Simulation summary

BiI3-type VBr3; rev-vdW-DF2 (remark: open d shells are described poorly without a U); mean atomic volume: 27 Å³/atom
Co2Al5 (P63/mmc, #194); rev-vdW-DF2; mean atomic volume: 14 Å³/atom; vs observed: volume = 13.67 Å³/atom (diffraction)
theta-CuAl2 (I4/mcm); rev-vdW-DF2; mean atomic volume: 15 Å³/atom; vs observed: volume = 14.96 Å³/atom (diffraction)
CuP10 (P-1, #2); rev-vdW-DF2; mean atomic volume: 20 Å³/atom
Sc2C3 (I-43d); rev-vdW-DF2 (remark: has imaginary modes); mean atomic volume: 11 Å³/atom
RhBr3 (C2/m, #12); rev-vdW-DF2 (remark: has imaginary modes); mean atomic volume: 26 Å³/atom
Ta3P (P42/nbc, #133); rev-vdW-DF2; mean atomic volume: 16 Å³/atom; vs observed: volume = 16.16 Å³/atom (diffraction)
PdAl2 (Fm-3m, #225); rev-vdW-DF2; mean atomic volume: 17 Å³/atom
monoclinic HfF4; rev-vdW-DF2 (remark: has imaginary modes); mean atomic volume: 12 Å³/atom; vs observed: volume = 11.89 Å³/atom (diffraction)
Ru (P63/mmc, #194); GGA-PBEsol; mean atomic volume: 13 Å³/atom
TiZn2 Laves phase; rev-vdW-DF2; mean atomic volume: 15 Å³/atom; vs observed: volume = 15.19 Å³/atom (diffraction)
tetragonal Mo2B (I4/mcm); rev-vdW-DF2; mean atomic volume: 12 Å³/atom; vs observed: volume = 12.15 Å³/atom (diffraction)
Ni3B (Pnma, #62); rev-vdW-DF2; mean atomic volume: 9 Å³/atom; vs observed: volume = 9.48 Å³/atom (293 K, diffraction)
B6C (Cmcm, #63); rev-vdW-DF2; mean atomic volume: 8 Å³/atom; vs observed: volume = 8.21 Å³/atom (diffraction)
bcc V; rev-vdW-DF2 (remark: has imaginary modes); mean atomic volume: 13 Å³/atom; vs observed: volume = 13.82 Å³/atom (diffraction)
WCl4 (C2/m); rev-vdW-DF2 (remark: has imaginary modes); mean atomic volume: 23 Å³/atom
Zr3Si (P42/n, #86); rev-vdW-DF2; mean atomic volume: 20 Å³/atom
Co2Al9 (P21/c, #14); rev-vdW-DF2; mean atomic volume: 15 Å³/atom
arsenopyrite-type RhP2 (P21/c, #14); rev-vdW-DF2; mean atomic volume: 15 Å³/atom
Nb12O29 (C2/m); rev-vdW-DF2 (remark: has imaginary modes; open d shells are described poorly without a U); mean atomic volume: 14 Å³/atom; vs observed: volume = 13.96 Å³/atom (diffraction)
hexagonal Ta2N (P-31m, #162); rev-vdW-DF2; mean atomic volume: 13 Å³/atom
Pt3I8 (P41212, #92); rev-vdW-DF2; mean atomic volume: 34 Å³/atom